We ran r²SCAN on TcAuZn2 (P4/mmm, tetragonal) and found that its volume is 14.8 Å³ per atom. When CsSm2CuSe4 (Cmcm, orthorhombic) is calculated with r²SCAN, the volume is 28.5 Å³ per atom. Experimentally, it has a volume of 27.88 Å³/atom (diffraction). We ran r2SCAN+rVV10 on RbMgSb (P4/nmm) and found that its volume is 33.4 Å³ per atom. When AgBiSCl2 (Cmcm) is calculated with r²SCAN, the volume is 24.3 Å³ per atom. Experiment gives AgBiSCl2 (Cmcm) a volume of 24.02 Å³/atom (diffraction). When NaCl-type SrTe is calculated with r²SCAN, the volume is 37.7 Å³ per atom. We ran r²SCAN on NaPaO3 (R-3, rhombohedral) and found that its volume is 15.7 Å³ per atom. When Zr3SnH (Pm-3m, cubic) is calculated with GGA-PBE, the volume is 18.1 Å³ per atom. When MgAuP (F-43m, cubic) is calculated with r²SCAN, the volume is 18.8 Å³ per atom. We ran rev-vdW-DF2 on NaNb2O4Br3 (Cmm2, orthorhombic) and found that its volume is 21.7 Å³ per atom. When EuTe2 (P4/nmm, tetragonal) is calculated with r2SCAN+rVV10, the volume is 30.9 Å³ per atom. When RbTlTe3 (C2/c, monoclinic) is calculated with r2SCAN+rVV10, the volume is 36.6 Å³ per atom. When AcBiI (Cmcm, orthorhombic) is calculated with vdW-DF3-opt2, the volume is 38.6 Å³ per atom. When ilmenite-type MgSiO3 is calculated with HSE, the volume is 8.7 Å³ per atom. When MgSiO3 (R-3) is measured, the volume is 8.75 Å³/atom (diffraction). When LiNbO3-type MgSnO3 is calculated with r2SCAN+rVV10, the volume is 11.0 Å³ per atom. We ran r2SCAN+rVV10 on KCu2TaS4 (P2, monoclinic) and found that its volume is 24.5 Å³ per atom. When RaCaH3 (Pm-3m) is calculated with r²SCAN, the volume is 18.5 Å³ per atom.